Simulation summary

TlLuTe2 (space group I4/mcm) by DFT (PBEsol) => energy of formation -0.75 eV/atom
TiSnS3Se (space group P3m1) by r²SCAN0 (remark: doubtful: the step to a band edge, which was taken from another method's bands, may not hold here) => calculated band gap 1.45 eV
VTiO4 (space group I-4m2) by PET-OMat-S (machine-learned potential) => volume 11.6 Å³/atom
Li3NO4 (space group Pnma) by MACE-MPA-0+D3(BJ) (machine-learned potential) => volume 9.2 Å³/atom
Al5In (space group C2/m), uniaxially strained by +4.5% along [001], zero transverse strain by DFT (PBEsol) => density of states within about 0.2 eV of the Fermi level 0.447 states/eV per atom, energy relative to the unstrained cell 10.10 meV/atom, uniaxial stress, positive in tension 3.633 GPa
SmBCO (samarium barium copper oxide) by MACE-MPA-0 (machine-learned potential) => volume 14.0 Å³/atom; vs observed: volume 13.57 Å³/atom (diffraction)
TiHfN2 (space group P4/mmm), strained +3.6% in shear between [100] and [001] by DFT (PBE) => density of states within about 0.2 eV of the Fermi level 0.416 states/eV per atom, mean Fermi velocity 7.211 10⁵ m/s, energy relative to the unstrained cell 5.916 meV/atom, shear stress 4.838 GPa
SnSi3O8 (space group P3m1) by PBE0@PBE => calculated smallest direct gap 5.939 eV
LiNbO3 (lithium niobate) (space group C2/m) by RPBE (remark: doubtful: it includes the strain energy of another functional's geometry) => energy of formation -2.44 eV/atom; vs observed: LiNbO3 (rhombohedral, R3c): formation enthalpy -1342 kJ/mol (powder, 298 K, oxide melt solution calorimetry with thermochemical cycle)
CdYCsSe3 (space group Cmcm), under biaxial strain of +1% in the (010) plane by DFT (PBE) => energy relative to the unstrained cell 1.180 meV/atom, mean in-plane stress, positive in tension 0.638 GPa
Sn2S3Se (space group P3m1), fixed W2S3Se cell by PBE+D3(BJ) => mean distance to the nearest neighbour 2.590 Å
SnGeSe2 (space group R-3m), under biaxial strain of +0.5% in the (0001) plane by DFT (PBEsol) => volume 23.9 Å³/atom
Ge3Si (space group C2/m), uniaxially strained by +3% along [001] by DFT-LDA => energy relative to the unstrained cell 8.158 meV/atom, uniaxial stress, positive in tension 3.954 GPa
VNb3P4 (space group Pmm2) by PET-OMat-S (machine-learned potential) => volume 15.6 Å³/atom
In2PAs (space group P3m1) by PET-MAD-S 1.6 (machine-learned potential) => volume 27.0 Å³/atom
SnHf2O6 (space group P-3m1) by optB88-vdW => calculated smallest direct gap 3.154 eV
cubic calcium titanate by PBE+SOC => calculated smallest direct gap 2.350 eV; vs observed: CaTiO3 (orthorhombic perovskite, Pnma): smallest direct gap 3.5 eV (Gamma-Gamma, approximate)
SnNbSSe3 (space group P3m1) by optB88-vdW => volume 23.8 Å³/atom
WNbAl6 (space group C2/m), at 8 GPa by DFT (PBEsol) => lattice constant a 9.057 Å, lattice constant b 3.787 Å, lattice constant c 7.417 Å, density 6.278 g/cm³, mean distance to the nearest neighbour 2.640 Å, mean distance from the W site to its 12 nearest neighbours 2.733 Å
baddeleyite-type NbNO (space group P2_1/c) by DFT (PBE) => calculated smallest direct gap 1.742 eV; vs observed: NbNO (P21/c): optical gap 2.1 eV (at an unstated temperature, on a film)
NbTi3B4 (space group Pm), biaxially strained by -3.6% in the (010) plane, cell otherwise fixed by MACE-MPA-0 (machine-learned potential) => energy relative to the unstrained cell 51.66 meV/atom, mean in-plane stress, positive in tension -23.30 GPa
3R-copper scandium oxide by WC => volume 12.5 Å³/atom; vs observed: volume 12.75 Å³/atom (diffraction)
Ni5CoFeMn (space group Pmm2) by MACE-MPA-0 (machine-learned potential) (remark: without LO-TO splitting) => top optical phonon 262 cm-1
Sb3AlPAs3 (space group Pm) by DFT (PBEsol) => lowest optical phonon at the zone centre (negative if imaginary) 48.37 cm⁻¹